Computed values

ZnSi2S [R3m] by HSE06 hybrid DFT → magnetic moment 0.00 μB per atom
Tl3PbZrTe4I [P21/c] by HSE06 hybrid DFT → calculated band gap 0.89 eV
Pb5Bi3 [Cmmm] by r²SCAN+rVV10 → magnetic moment 0.00 μB per atom
La6IrO12 [R-3] by r2SCAN meta-GGA → bulk modulus 130 GPa
TiAl3 (titanium trialuminide) [I4/mmm], (118)-oriented surface by r2SCAN meta-GGA → surface energy 1.55 J/m²
IrTaO4 [I41md] by r²SCANh → calculated band gap 2.22 eV
ZnAlSbSe [Pmn21], donors: 5, acceptors: 5, bias: 0.3 by Kwant, on bands from HSE06 with spin-orbit coupling → tunnelling current at a reverse bias of 0.3 V 3.9 log₁₀ of A/cm², tunnelling resistance at zero bias -3.5 log₁₀ of Ω cm², peak forward tunnelling current 1.8 log₁₀ of A/cm²
WBO3 [R-3c] by r²SCAN+U → calculated least direct gap 3.72 eV, calculated band gap with spin-orbit coupling 3.38 eV
Sc14Ni3Ga3 [P42/nmc] by r2SCAN meta-GGA → lowest plasma frequency of any direction 0.38 eV, highest plasma frequency of any direction 1.40 eV, Fermi velocity 1.44 10⁵ m/s, resistivity times mean free path 60.0 10⁻¹⁶ Ω m², resistivity times mean free path, along the best axis 42.8 10⁻¹⁶ Ω m², resistivity times mean free path, along the worst axis 301.5 10⁻¹⁶ Ω m²
Mn5Ti3Ge2O20 [P2/m], gap: own, wavelength: 248, period: 100, width: 30, height: 150 by r²SCAN+U, with independent particles → film's refractive index n at 248 nm 2.05, film's extinction coefficient k at 248 nm 1.82
SrAl2C2 [P-3m1] by r2SCAN meta-GGA → shear modulus 108 GPa, Young's modulus 250 GPa
Os4Te3Se5 [Pm] by HSE06 hybrid DFT → calculated least direct gap 1.25 eV
Tl2(HF2)F [Immm] by HSE06 with spin-orbit coupling where it matters, at 300 K → density-of-states mass of the holes in HSE06 3.78 mₑ
BaLa4Ti4O15 [P3c1] by r2SCAN meta-GGA → shear modulus 75 GPa, Young's modulus 193 GPa
AgSbTeO6 [Pna21] by r2SCAN meta-GGA → volume 12.5 Å³ per atom
BaThO3 (barium thorate) [Pnma], wavelength: 193, thickness: 2000, diameter: 80, bias: 5, gap: HSE06, bands: semilocal by a photodiode's simulation (drift-diffusion, with HSE06's gap and AMSET on r²SCAN's bands) → photodiode bandwidth 3.17 GHz, quantum efficiency at 193 nm 100 %, bandwidth-efficiency product 3.17 GHz, saturation current density 557.8 A/cm²
M'-type yttrium tantalate by HSE06 hybrid DFT → calculated band gap 5.70 eV; vs measured: optical gap 5.1 eV (at an unstated temperature, from absorption and luminescence, on a powder)
Ag2Au3 [P4/m] by r2SCAN meta-GGA → formation energy -0.07 eV per atom
PbZr2SnSe6 [R-3] by r2SCAN meta-GGA → volume 30.7 Å³ per atom
ordered In0.5Ga0.5P [Pmc21] by r²SCAN+rVV10 → magnetic moment 0.00 μB per atom
Cs4ZnBeSn2Te8 [P42/nnm] by r²SCAN+rVV10 → volume 37.1 Å³ per atom
BiCuO2 [P21/m] by r²SCAN+U → calculated least direct gap 1.86 eV, calculated band gap with spin-orbit coupling 1.38 eV
Na9Be3B10O21(BO3) [R3] by r2SCAN meta-GGA → formation energy -2.46 eV per atom
Ba2LaNbO6 [C2/m] by r²SCANh → calculated least direct gap 4.55 eV, density 6.22 g/cm³, energy above competing phases -15 meV/atom